Simulation summary

Compound	Symmetry	Case	Functional	Remark	Result	lab value
orthorhombic ordered Mg0.5Zn0.5S0.75Te0.25	#38	-3.6% uniaxial strain along [010], other dimensions held	PBE0+SOC	-	calculated lowest direct band-gap energy E_dir 2.702 eV; strain energy 9.990 meV/atom; stress along the uniaxial loading direction (positive for tension) -3.852 GPa	-
trigonal ordered Cd0.5Zn0.5S	#156	-1% biaxial strain in the (0001) plane	DD-PBE0	-	calculated lowest direct band-gap energy E_dir 2.491 eV	-
cubic LiHfPtIn	#216	on the lattice of LiHfPtAl	DD-RSH-CAM	-	calculated lowest direct band-gap energy E_dir 2.333 eV	-
rhombohedral Al3BP4	#160	on the lattice of Al3BAs4	rev-vdW-DF2	-	calculated lowest direct band-gap energy E_dir 0.858 eV	-
rhombohedral CaBi2TiO6	#146	at 6 GPa	GLLB-SC	-	calculated lowest direct band-gap energy E_dir 4.791 eV	-
rhombohedral GaSF	#160	at 6 GPa	LDA	-	calculated lowest direct band-gap energy E_dir 3.501 eV	-
rhombohedral Zn2TiSnO6	#146	on the lattice of Zn2HfSnO6	GW (G0W0@PBEsol)	-	calculated lowest direct band-gap energy E_dir 4.079 eV	-
orthorhombic LuScTe2BrCl	#25	+3% biaxial strain in the (001) plane	TASK	-	calculated lowest direct band-gap energy E_dir 1.865 eV	-
monoclinic ordered Al0.5Ga1.5Se2Te	#8	-	r2SCAN	-	calculated lowest direct band-gap energy E_dir 1.328 eV	-
tetragonal Li2RaPbSe4	#121	on the lattice of Li2RaGeSe4	MS0	-	calculated lowest direct band-gap energy E_dir 1.202 eV	-
rhombohedral ordered Mg0.2Cd0.2Zn0.6Te	#160	-	GW (G0W0@PBE)	-	calculated lowest direct band-gap energy E_dir 1.999 eV	-
trigonal Mg3Cd2HgS6	#156	-	r2SCAN	-	calculated lowest direct band-gap energy E_dir 1.503 eV	-
monoclinic ordered Sn0.25Si0.375Ge0.375	#6	-1% uniaxial strain along [001]	HSE06	-	calculated lowest direct band-gap energy E_dir 0.687 eV	-
SnHgS2	R3m	-	PBE0	-	calculated lowest direct band-gap energy E_dir 1.887 eV	-
rhombohedral GaN	#160	+0.8% biaxial strain in the (0001) plane	DD-PBE0	-	calculated lowest direct band-gap energy E_dir 3.084 eV	unstrained GaN (P63mc): band gap 3.3 eV (0 K, direct)
monoclinic ordered Si0.5Sn0.25Ge0.25	#9	+2% uniaxial strain along [001], other dimensions held	PBEsol	-	calculated lowest direct band-gap energy E_dir 0.473 eV	-
orthorhombic CdSnO3	-	-	DD-r²SCANH	-	calculated lowest direct band-gap energy E_dir 3.400 eV	optical gap 3.0 eV (at an unstated temperature)
rhombohedral BaCaAsBr	#166	-	DSH	-	calculated lowest direct band-gap energy E_dir 3.382 eV	-
orthorhombic ZnSiO3	#38	on the lattice of ZnGeO3	GW (G0W0@r²SCAN)	-	calculated lowest direct band-gap energy E_dir 5.489 eV	-
monoclinic Sr3Zn2P4	#12	-	LAK	doubtful: the gap is so narrow that the bands may be crossed or inverted	calculated lowest direct band-gap energy E_dir 0.117 eV	-
orthorhombic ordered CsIn0.5Ga0.5H2	#38	-	PBEsol	-	calculated lowest direct band-gap energy E_dir 0.999 eV	-
AgCuIn2Te4	I-42m	-	HSE06	-	calculated lowest direct band-gap energy E_dir 0.682 eV; hole conductivity effective mass (directional harmonic mean) 0.170 m0	-
trigonal Ba2CaH6	#164	-	PBEsol	-	calculated lowest direct band-gap energy E_dir 2.161 eV	-
orthorhombic InS	#58	-1.5% biaxial strain in the (010) plane	r2SCAN	-	calculated lowest direct band-gap energy E_dir 2.074 eV	unstrained InS (orthorhombic, Pnnm): smallest direct gap 2.58 eV (single crystal, 10 K, optical absorption)